Calculated properties

24R-silicon carbide in R3m, rhombohedral / DFT (PBEsol) / formation energy: -0.25 eV/atom; vs experimental value: SiC (phase not stated): formation enthalpy = -65.3 kJ/mol (298 K, marked uncertain)
monoclinic HfZr₆TiN₈ in P2/m, monoclinic / PET-OMat-S (machine-learned potential) / formation energy: -1.80 eV/atom
Ca2Si in P63/mmc / MACE-MPA-0 (machine-learned potential) / formation energy: -0.42 eV/atom; vs experimental value: Ca2Si (Pnma): formation enthalpy = -168 kJ/mol (powder, 298 K, Knudsen effusion mass spectrometry and microbalance)
orthorhombic ordered AlP₀.₂₅As₀.₇₅ in Pmm2, orthorhombic / PBEsol+D3(BJ) / formation energy: -0.40 eV/atom
orthorhombic Mn₃Co₂IrGe₆ in Cmmm, orthorhombic / PET-OMat-S (machine-learned potential) / formation energy: -0.17 eV/atom
SiSn in Pm-3m / PET-OMat-S (machine-learned potential) / formation energy: 0.49 eV/atom
trigonal ordered Sn₀.₁₂₅Ge₀.₈₇₅ in P3m1, trigonal / DFT (PBEsol) / formation energy: 0.04 eV/atom
CaLuB6C6 in R3m / DFT (PBEsol) / formation energy: -0.04 eV/atom
Fe3NiB4 in Pmn21 / DFT (PBE) (remark: doubtful: it includes the strain energy of another functional's geometry) / formation energy: -0.33 eV/atom
trigonal PtPb₄C₄Sn in P3m1, trigonal / r2SCAN meta-GGA / formation energy: 1.07 eV/atom
monoclinic Sn₂HfGeAs₄ in Cm, monoclinic / DFT (PBE) / formation energy: -0.01 eV/atom
tetragonal ordered InAs₀.₅Sb₀.₅ in P4̄m2, tetragonal / WC / formation energy: -0.12 eV/atom